First-principles data

Formula & Symmetry & Method & Result & expt. \\
\hline
Ru$_{9}$Ir$_{7}$ & No. 156 & SevenNet-0 (machine-learned potential) & elastic constant C$_{44}$ 48.76 GPa; Poisson's ratio (Voigt–Reuss–Hill average) 0.424 & - \\
Rb$_{2}$CdF$_{2}$Cl$_{2}$ & No. 139 & PET-MAD-S 1.6 (machine-learned potential) & elastic constant C$_{44}$ 9.77 GPa; Poisson's ratio (Voigt–Reuss–Hill average) 0.274; v$_{L}$ (polycrystal) 3.582 km s⁻¹; polycrystalline transverse sound velocity 2.000 km s⁻¹; Θ$_{D}$ (elastic) 230.7 K & - \\
TaWCo$_{4}$ & No. 186 & PET-OMat-S (machine-learned potential) & elastic constant C$_{44}$ 76.81 GPa; Poisson's ratio (Voigt–Reuss–Hill average) 0.306; v$_{L}$ (polycrystal) 5.174 km s⁻¹; polycrystalline transverse sound velocity 2.735 km s⁻¹; Θ$_{D}$ (elastic) 394.0 K & - \\
KAgZrF$_{6}$ & No. 149 & SevenNet-l3i5 (machine-learned potential) & elastic constant C$_{44}$ 9.45 GPa; Poisson's ratio (Voigt–Reuss–Hill average) 0.335 & - \\
Ag$_{4}$Cu$_{5}$ & No. 156 & SevenNet-l3i5 (machine-learned potential) & elastic constant C$_{44}$ 26.12 GPa; Poisson's ratio (Voigt–Reuss–Hill average) 0.377 & - \\
Hf$_{3}$Nb$_{2}$C$_{3}$N$_{2}$ & No. 139 & MACE-MPA-0 (machine-learned potential) & elastic constant C$_{44}$ 145.9 GPa; Poisson's ratio (Voigt–Reuss–Hill average) 0.248; v$_{L}$ (polycrystal) 6.900 km s⁻¹; polycrystalline transverse sound velocity 3.995 km s⁻¹; Θ$_{D}$ (elastic) 581.9 K & - \\
Zn$_{2}$Al$_{3}$ & No. 164 & PET-OMAD-S (machine-learned potential) & elastic constant C$_{44}$ 1.63 GPa; Poisson's ratio (Voigt–Reuss–Hill average) 0.451 & - \\
Ta$_{3}$Ru$_{2}$Al & No. 123 & SevenNet-l3i5 (machine-learned potential) & elastic constant C$_{44}$ 44.86 GPa; Poisson's ratio (Voigt–Reuss–Hill average) 0.425; v$_{L}$ (polycrystal) 4.232 km s⁻¹; polycrystalline transverse sound velocity 1.529 km s⁻¹; Θ$_{D}$ (elastic) 203.8 K & - \\
MgAg$_{2}$SiS$_{4}$ & No. 121 & PET-MAD-S 1.6+D3(BJ) (machine-learned potential) & elastic constant C$_{44}$ 16.26 GPa; highest Gamma-point phonon wavenumber of the calculated cell 504.8 cm^-1; Poisson's ratio (Voigt–Reuss–Hill average) 0.391; v$_{L}$ (polycrystal) 4.611 km s⁻¹; polycrystalline transverse sound velocity 1.948 km s⁻¹; Θ$_{D}$ (elastic) 236.6 K & - \\
Ti$_{3}$Ir & No. 225 & PBEsol & elastic constant C$_{44}$ 70.90 GPa; Poisson's ratio (Voigt–Reuss–Hill average) 0.337; v$_{L}$ (polycrystal) 5.417 km s⁻¹; polycrystalline transverse sound velocity 2.685 km s⁻¹; Θ$_{D}$ (elastic) 363.9 K & Ti3Ir (Pm-3n): Debye temperature = 239 K (polycrystal, calorimetric, T³ term of the low-temperature heat capacity) \\
Sr$_{2}$PdAg & No. 123 & PET-OMAD-S (machine-learned potential) & elastic constant C$_{44}$ 19.32 GPa; Poisson's ratio (Voigt–Reuss–Hill average) 0.288; v$_{L}$ (polycrystal) 3.244 km s⁻¹; polycrystalline transverse sound velocity 1.770 km s⁻¹; Θ$_{D}$ (elastic) 197.6 K & - \\
Mg$_{3}$IrGa$_{3}$Ge$_{2}$ & No. 189 & MACE-MPA-0 (machine-learned potential) & elastic constant C$_{44}$ 32.10 GPa; Poisson's ratio (Voigt–Reuss–Hill average) 0.350; v$_{L}$ (polycrystal) 3.976 km s⁻¹; polycrystalline transverse sound velocity 1.911 km s⁻¹; Θ$_{D}$ (elastic) 243.5 K & - \\